formula	symmetry	system	theory	remark	result	lab value
(1 1 1)-oriented CaF2-type platinum dialuminide surface	-	thickness t = 6.8 Å	PBE	doubtful: it includes the strain energy of another functional's geometry	surface energy 1.2 J/m2	-
(0 0 1)-oriented WSBr surface	No. 216	thickness t = 10.1 Å	HSE06@PBE	-	theoretical smallest direct gap 1.511 eV	-
ordered Na<sub>0.5</sub>Li<sub>0.5</sub>NbO<sub>3</sub>	No. 146	neutral lithium self-interstitial (Li<sub>i</sub>), 40-atom supercell	mBJ	doubtful	net spin moment of the cell 0.333 μB; largest spin moment on one atom 0.069 μB	-
Cs2PbSnCl6	P4/mmm	-	HSEsol	-	theoretical band gap 2.1 eV	-
Bi2BrI5	Cm	sheet, 2 layers	PET-OMAD-S+D3(BJ) (machine-learned potential)	-	cleavage energy 0.3 J/m2	-
CsRbSe	No. 129	-	HSE06@PBE	-	theoretical band gap 2.7 eV	-
(1 0 0)-oriented Ga<sub>2</sub>AlNAs<sub>2</sub> surface	No. 119	thickness t = 3.8 Å	PBE	-	ionization potential 4.9 eV	-
(0001)-oriented ω-zirconium surface	No. 191	thickness t = 14.7 Å	r²SCAN	-	density of states within about 0.2 eV of the Fermi level 0.952 states/eV per atom	-
Mg<sub>3</sub>GaAlO<sub>6</sub>	No. 160	substitutional chlorine on the oxygen site (Cl<sub>O</sub>) (site 4 of 6), 1-in-24 replacement	r²SCAN	doubtful: it includes the strain energy of another functional's geometry	substitution energy 7.7 eV	-
VBr3	R-3	sheet, 1 layer	LDA+U	-	largest spin moment on one atom 2.026 μB	-
(10-10)-oriented ScHf<sub>3</sub> surface	No. 194	thickness t = 11.1 Å	PBE	-	mean distance to the nearest neighbour 3.087 Å; distance between the film's outermost nuclei 9.298 Å; shortest distance between two atoms 3.045 Å	-
(0 1 0)-oriented ordered Hf<sub>0.5</sub>Zr<sub>0.5</sub>O<sub>2</sub> surface	No. 65	thickness t = 10.4 Å	PBEsol	-	ionization potential 6.8 eV	-
(10-10)-oriented ZrTi<sub>2</sub>N<sub>3</sub> surface	No. 164	thickness t = 8.0 Å	PW91	doubtful: it includes the strain energy of another functional's geometry	surface energy 2.8 J/m2	-
ordered InGa<sub>0.5</sub>Al<sub>0.5</sub>O<sub>3</sub>	No. 146	neutral aluminum on the gallium site (Al<sub>Ga</sub>), 40-atom supercell	LDA	-	theoretical widest gap near the Fermi level 1.831 eV; theoretical gap between filled and empty levels 1.831 eV	-
InGaSb2	P3m1	Pb substituting for In, 1 in 9	LDA	doubtful	substitution energy 0.7 eV	-
(11-20)-oriented rhombohedral germanium(II) selenide surface	-	thickness t = 3.9 Å	LDA	doubtful: it includes the strain energy of another functional's geometry	surface energy 0.4 J/m2	-
ordered AlTe<sub>0.5</sub>Se<sub>0.5</sub>	No. 160	free-standing 2D crystal, thickness 1 layer	PET-OMAD-S+D3(BJ) (machine-learned potential)	-	cleavage energy 0.5 J/m2	-
Ta3MoS6	R3	-	PBEsol	-	density of states within about 0.4 eV of the Fermi level 0.527 states/eV per atom	-
AgGaSeTe	Cm	(010) surface, 4.0 Å film	PBEsol	-	theoretical band gap 0.0 eV	-
(0001)-oriented A-lanthanum sesquioxide surface	-	thickness t = 12.1 Å	HSE06@PBE	-	theoretical band gap 5.6 eV	bulk La2O3 (P-3m1): band gap 5.4 eV (single crystal, optical absorption edge)
(11-20)-oriented ferroelectric lithium metatantalate surface	-	thickness t = 10.3 Å	PET-OMat-S (machine-learned potential)	-	surface energy 1.1 J/m2	-
bulk Janus 3R-MoSSe	-	free-standing 2D crystal, thickness 1 layer	LDA	doubtful	electron affinity 3.6 eV	-
HfTiN<sub>2</sub>O	No. 9	-	PBE	-	mean distance from Hf to its 6 nearest neighbours 2.182 Å	-
Ti<sub>2</sub>VC<sub>3</sub>	No. 71	-	PBEsol	-	density of states within about 0.2 eV of the Fermi level 0.331 states/eV per atom	-